Calculated properties

## Ba2Bi2Te5 (P-3m1)
Boltzmann equation in r2SCAN+rVV10 results
ratio of coherence conductivity κ_c to total lattice thermal conductivity κ_L at 300 K (BTE with the r2SCAN functional): 12.98 %
κ_L anisotropy (max/min) at 300 K from the r²SCAN phonon BTE: 2.04
lowest directional κ_L at 300 K (r2SCAN+vdW): 0.79 W/(m·K)
r2SCAN+vdW average phonon linewidth-to-frequency ratio at 300 K: 2.4 %
orientation-averaged phonon thermal conductivity at 300 K from r²SCAN Boltzmann transport calculations: 1.35 W/(m·K)

## Mg4ZnSe5 (R3m)
Boltzmann equation in r2SCAN+rVV10 results
ratio of coherence conductivity κ_c to total lattice thermal conductivity κ_L at 300 K (BTE with the r2SCAN functional): 1.00 %
κ_L anisotropy (max/min) at 300 K from the r²SCAN phonon BTE: 1.39
lowest directional κ_L at 300 K (r2SCAN, phonon BTE): 10.80 W/(m·K)
mean relative spectral width of the phonon modes at 300 K from Boltzmann transport theory at the r²SCAN level: 0.80 %
average lattice thermal conductivity at 300 K (r2SCAN+rVV10): 13.6 W/(m·K)

## Na2SnS3 (Cmc21)
Boltzmann equation in r2SCAN results
ratio of coherence conductivity κ_c to total lattice thermal conductivity κ_L at 300 K (BTE with the r2SCAN functional): 18.08 %
κ_L anisotropy (max/min) at 300 K from the r²SCAN phonon BTE: 1.12
lowest directional κ_L at 300 K (r2SCAN, phonon BTE): 1.19 W/(m·K)
mean relative spectral width of the phonon modes at 300 K from Boltzmann transport theory at the r²SCAN level: 6.24 %
orientation-averaged phonon thermal conductivity at 300 K from r²SCAN Boltzmann transport calculations: 1.24 W/(m·K)

## O12SrW4 (Im-3m)
Boltzmann equation in r2SCAN+rVV10 results
ratio of coherence conductivity κ_c to total lattice thermal conductivity κ_L at 300 K (BTE with the r2SCAN functional): 4.96 %
mean relative spectral width of the phonon modes at 300 K from Boltzmann transport theory at the r²SCAN level: 1.37 %

## S3SeSr4 (C2/m)
Boltzmann equation in r2SCAN results
ratio of coherence conductivity κ_c to total lattice thermal conductivity κ_L at 300 K (BTE with the r2SCAN functional): 2.28 %
κ_L anisotropy (max/min) at 300 K from the r²SCAN phonon BTE: 1.23
lowest directional κ_L at 300 K (r2SCAN, phonon BTE): 5.81 W/(m·K)
mean relative spectral width of the phonon modes at 300 K from Boltzmann transport theory at the r²SCAN level: 1.16 %
directionally averaged lattice contribution to the thermal conductivity at 300 K (DFT, r2SCAN): 6.52 W/(m·K)

## Te7Y4 (P-42m)
Boltzmann equation in r2SCAN+rVV10 results
ratio of coherence conductivity κ_c to total lattice thermal conductivity κ_L at 300 K (BTE with the r2SCAN functional): 6.30 %
mean relative spectral width of the phonon modes at 300 K from Boltzmann transport theory at the r²SCAN level: 1.09 %

## SnS (tin monosulfide) (Pnma)
Boltzmann equation in r2SCAN+rVV10 results
ratio of coherence conductivity κ_c to total lattice thermal conductivity κ_L at 300 K (BTE with the r2SCAN functional): 4.53 %
κ_L anisotropy (max/min) at 300 K from the r²SCAN phonon BTE: 2.92
lowest directional κ_L at 300 K (r2SCAN+vdW): 1.43 W/(m·K)
r2SCAN+vdW average phonon linewidth-to-frequency ratio at 300 K: 2.2 %
orientation-averaged phonon thermal conductivity at 300 K from r²SCAN Boltzmann transport calculations: 2.47 W/(m·K)
experiment: thermal conductivity = 2.42 W/(m K) (single crystal, 300 K, light flash and DSC)

## rock-salt CaO (Fm-3m)
Boltzmann equation in r2SCAN results
ratio of coherence conductivity κ_c to total lattice thermal conductivity κ_L at 300 K (BTE with the r2SCAN functional): 0.53 %
κ_L anisotropy (max/min) at 300 K from the r²SCAN phonon BTE: 1.00
r2SCAN phonon thermal conductivity κ_ph in the direction of poorest heat conduction at 300 K: 28.2 W/(m·K)
mean relative spectral width of the phonon modes at 300 K from Boltzmann transport theory at the r²SCAN level: 1.51 %
orientation-averaged phonon thermal conductivity at 300 K from r²SCAN Boltzmann transport calculations: 28.25 W/(m·K)
experiment: thermal conductivity = 14 W/(m K) (ceramic, pore-free)

## BeO7Si2Sr2 (P-421m)
Boltzmann equation in r2SCAN results
ratio of coherence conductivity κ_c to total lattice thermal conductivity κ_L at 300 K (BTE with the r2SCAN functional): 9.64 %
κ_L anisotropy (max/min) at 300 K from the r²SCAN phonon BTE: 1.17
lowest directional κ_L at 300 K (r2SCAN, phonon BTE): 4.30 W/(m·K)
mean phonon Γ/ω (r2SCAN, 300 K): 1.6 %
orientation-averaged phonon thermal conductivity at 300 K from r²SCAN Boltzmann transport calculations: 4.79 W/(m·K)

## wolframite-type scandium tantalate
Boltzmann equation in r2SCAN results
ratio of coherence conductivity κ_c to total lattice thermal conductivity κ_L at 300 K (BTE with the r2SCAN functional): 4.09 %
κ_L anisotropy (max/min) at 300 K from the r²SCAN phonon BTE: 1.77
lowest directional κ_L at 300 K (r2SCAN, phonon BTE): 6.74 W/(m·K)
mean phonon Γ/ω (r2SCAN, 300 K): 1.6 %
directionally averaged lattice contribution to the thermal conductivity at 300 K (DFT, r2SCAN): 9.44 W/(m·K)

## monoclinic strontium orthosilicate
Boltzmann equation in r2SCAN results
ratio of coherence conductivity κ_c to total lattice thermal conductivity κ_L at 300 K (BTE with the r2SCAN functional): 23.87 %
κ_L anisotropy (max/min) at 300 K from the r²SCAN phonon BTE: 1.54
lowest directional κ_L at 300 K (r2SCAN, phonon BTE): 1.48 W/(m·K)
mean relative spectral width of the phonon modes at 300 K from Boltzmann transport theory at the r²SCAN level: 3.25 %
directionally averaged lattice contribution to the thermal conductivity at 300 K (DFT, r2SCAN): 1.81 W/(m·K)

## ringwoodite (magnesium orthosilicate)
Boltzmann equation in r2SCAN results
ratio of coherence conductivity κ_c to total lattice thermal conductivity κ_L at 300 K (BTE with the r2SCAN functional): 1.95 %
κ_L anisotropy (max/min) at 300 K from the r²SCAN phonon BTE: 1.00
lowest directional κ_L at 300 K (r2SCAN, phonon BTE): 33.37 W/(m·K)
mean phonon Γ/ω (r2SCAN, 300 K): 0.8 %
orientation-averaged phonon thermal conductivity at 300 K from r²SCAN Boltzmann transport calculations: 33.37 W/(m·K)
experiment: Mg2SiO4 (forsterite, Pnma): thermal conductivity = 5.573 W/(m K)

## Mg2O3Zn (P-3m1)
Boltzmann equation in r2SCAN results
ratio of coherence conductivity κ_c to total lattice thermal conductivity κ_L at 300 K (BTE with the r2SCAN functional): 3.97 %
κ_L anisotropy (max/min) at 300 K from the r²SCAN phonon BTE: 1.60
lowest directional κ_L at 300 K (r2SCAN, phonon BTE): 8.92 W/(m·K)
mean relative spectral width of the phonon modes at 300 K from Boltzmann transport theory at the r²SCAN level: 1.92 %
directionally averaged lattice contribution to the thermal conductivity at 300 K (DFT, r2SCAN): 12.51 W/(m·K)

## La2MgO12Sn3Sr2 (P1)
Boltzmann equation in r2SCAN results
ratio of coherence conductivity κ_c to total lattice thermal conductivity κ_L at 300 K (BTE with the r2SCAN functional): 11.81 %
κ_L anisotropy (max/min) at 300 K from the r²SCAN phonon BTE: 1.15
lowest directional κ_L at 300 K (r2SCAN, phonon BTE): 3.77 W/(m·K)
mean relative spectral width of the phonon modes at 300 K from Boltzmann transport theory at the r²SCAN level: 2.64 %
directionally averaged lattice contribution to the thermal conductivity at 300 K (DFT, r2SCAN): 4.13 W/(m·K)

## Cu3STe2 (Cmcm)
Boltzmann equation in r2SCAN results
ratio of coherence conductivity κ_c to total lattice thermal conductivity κ_L at 300 K (BTE with the r2SCAN functional): 4.42 %
mean relative spectral width of the phonon modes at 300 K from Boltzmann transport theory at the r²SCAN level: 4.38 %

## ZnAl2GeN4 (I-42m)
Boltzmann equation in r2SCAN results
ratio of coherence conductivity κ_c to total lattice thermal conductivity κ_L at 300 K (BTE with the r2SCAN functional): 0.23 %
κ_L anisotropy (max/min) at 300 K from the r²SCAN phonon BTE: 1.11
r2SCAN phonon thermal conductivity κ_ph in the direction of poorest heat conduction at 300 K: 73.65 W/(m·K)
mean relative spectral width of the phonon modes at 300 K from Boltzmann transport theory at the r²SCAN level: 0.43 %
orientation-averaged phonon thermal conductivity at 300 K from r²SCAN Boltzmann transport calculations: 79.28 W/(m·K)